DFT results

GGA-PBEsol gives a (100)-oriented film of PdMgCa (around 14 angstroms thick, outermost magnesium swapped out for tin) (remark: doubtful) an electronic density of states near the Fermi level (within about 0.2 eV) of 0.467 states/eV per atom. sX-LDA gives a (110) slab of monoclinic AuRbSeS2 (C2/c) (t_film = 10.9 Å) a computed smallest direct gap of 2.170 eV. GGA-PBEsol predicts that tetragonal MoHfSb (I4/mmm) has an electronic density of states near the Fermi level (within about 0.4 eV) of 0.401 states/eV per atom. Measurements on Pd3Ti (Pm-3m) find a = 3.82 Å (diffraction). r2SCAN meta-GGA gives L12 Pd3Ti a lattice parameter a of 3.898 angstrom. MVS gives a substitutional bromine impurity at the iron site (site 2 of 2) in orthorhombic FeSi2 (iron disilicide) (Cmce) (1 out of 16) a M_tot per cell of 1.01 μ_B and a maximum local spin moment of 0.538 μ_B. When PdCo (alloy, Fm-3m) is measured, the ordered moment is 2 μB (for Co, neutron diffuse scattering). HSE06 hybrid DFT predicts that trigonal PdCo (P3m1) (remark: doubtful: the run may have ended in a false, metastable or unconverged electronic or spin state) has an electronic density of states near the Fermi level (within about 0.4 eV) of 0.441 states/eV per atom, a spin polarization ratio near the Fermi energy of -41.24 % and a maximum local spin moment of 2.351 μ_B. GGA-PBEsol gives Ni2In3Sn (Pn-3m) a computed E_gap of 0.00 eV. HSEsol predicts that orthorhombic Y4BSeS2 (Cmmm) has a cell volume per atom of 20.9 Å³/atom. MACE-MPA-0 (machine-learned potential) gives Ga12Te5SeS4 (P2/m) a formation energy of -0.27 eV atom⁻¹. SevenNet-0 (machine-learned potential) gives a neutral vacancy on the titanium sublattice (next to 4 Mo, 4 Pt and 6 Ti) in tetragonal PtMo2Ti3 (P4/mmm) (24-atom supercell, referenced to the pure elements) an E_f of 2.57 eV. mBEEF gives TiCoPtAl (I-4m2) (remark: doubtful: the average over energy may be far from the value at the Fermi level itself, and can even change the other way) an electronic density of states near the Fermi level (within about 0.4 eV) of 0.462 states/eV per atom. r2SCAN meta-GGA predicts that Sb substituting for Bi in a sheet of Pd5BiSe2 (1 in 4) has a substitutional energy of -0.58 eV.